Simulation summary

Formula & Space group & System & Functional & Volume [Å³/atom] & lab value \\
\hline
LaAgHgGa2 & F222 & - & MACE-MPA-0 (machine-learned potential) & 22.3 & - \\
YLa₂O₃ & P3̄m1, no. 164 & biaxial ε_∥ = -1.2%, (0001) plane & DFT-r2SCAN & 15.8 & - \\
W₂MoN₃ & R32, no. 155 & - & AM05 & 10.0 & - \\
β-Ga2O3 & C2/m & - & DFT-PBEsol & 10.6 & volume 10.44 Å³/atom (273 K, diffraction) \\
PdV₈ & I4/mmm, no. 139 & under 3 GPa pressure & r2SCAN+SOC & 13.2 & - \\
B19 MoIr & Pmma & -2% biaxial strain in the (001) plane & vdW-DF2 & 15.7 & unstrained MoIr (Pmma): volume 14.64 Å³/atom (diffraction) \\
InN & F-43m & +0.8% biaxial strain in the (001) plane & GFN1-xTB (tight binding) & 17.5 & unstrained InN (P63mc): volume 15.39 Å³/atom (diffraction) \\
GaCaH₅ & P2₁, no. 4 & biaxial ε_∥ = +2%, (001) plane & r2SCAN+D3(BJ) & 10.6 & - \\